Computed values

We ran WC on nickel monoboride (Pnma) and found that its mean density of states in a window of roughly ±0.2 eV centred on EF is 0.404 states/eV per atom.
When rock-salt TiN (Fm-3m) is calculated with DFT (PBE), the mean atomic volume is 10 A^3/atom. As measured, it has a volume of 9.51 Å³/atom (diffraction).